How well do first-principles methods describe Pd3P2S8 (P-3m1)?

### Lattice constant a
| source | value | notes |
|---|---|---|
| PBEsol | 6.94 Å | calculated |
| AM05 | 7.132 Å | calculated |
| rev-vdW-DF2 | 6.871 Å | calculated |
| PBE+D3(BJ) | 6.79 Å | calculated |
| PBE0 | 7.182 Å | calculated |
| PBE | 7.251 Å | calculated |
| r2SCAN | 7.057 Å | calculated |
| r²SCANh | 7.053 Å | calculated |
| B3LYP | 7.451 Å | calculated |
| LDA | 6.731 Å | calculated |
| HSE06 | 7.192 Å | calculated |
| HSE06+D3 | 6.757 Å | calculated |
| r²SCAN0 | 7.048 Å | calculated |
| r²SCAN+D3(BJ) | 6.866 Å | calculated |
| experiment | 6.836 Å | trigonal, single crystal |

### Bulk modulus
| source | value | notes |
|---|---|---|
| r²SCAN+rVV10 | 19 GPa | calculated |
| experiment | 17 GPa | powder, synchrotron XRD in a diamond anvil cell |

### Band gap
| source | value | notes |
|---|---|---|
| LDA | 1.34 eV | calculated |
| rev-vdW-DF2 | 1.35 eV | calculated |
| PBE0 | 3.44 eV | calculated |
| B3LYP | 3.03 eV | calculated |
| r²SCAN+D3 | 1.70 eV | calculated |
| r2SCAN | 1.71 eV | calculated |
| PBEsol | 1.43 eV | calculated |
| HSE06+D3 | 2.60 eV | calculated |
| mBJ, on the r²SCAN+rVV10 structure | 1.82 eV | calculated |
| vdW-DF | 1.41 eV | calculated |
| GLLB-SC | 2.51 eV | calculated |
| LAK, on the r²SCAN+rVV10 structure | 1.83 eV | calculated |
| LAK | 1.76 eV | calculated |
| r²SCANh | 2.48 eV | calculated |
| experiment | 2.0 eV | trigonal layered kagome, single crystal, optical transmittance |